Task: estimate the RPBE result for phenacite (beryllium silicate).
Answer: C33 352 GPa, C44 84.3 GPa and C66 87.9 GPa
As measured, it has a C33 of 391 GPa (phenacite, single crystal, 298 K) and a C44 of 91.4 GPa.

Q: What does HSE06+D3 give for monoclinic gadolinium calcium oxyborate (Ca4GdO(BO3)3) (Cm, no. 8)?
A: The C33 is 173 GPa, the C44 is 29.4 GPa and the C66 is 54.9 GPa.

Q: What does optB88-vdW give for hcp erbium metal?
A: The C33 is 93.6 GPa, the C44 is 28.7 GPa and the C66 is 28.8 GPa.
In experiments on it, the C33 is 84.7 GPa (295 K, measured values compiled by Hearmon) and the C44 is 26.45 GPa (hcp, 300 K, adiabatic).

Task: estimate the DFT-PBEsol result for SrIn2As2 (P63/mmc).
Answer: C33 88.4 GPa, C44 28.7 GPa and C66 32.3 GPa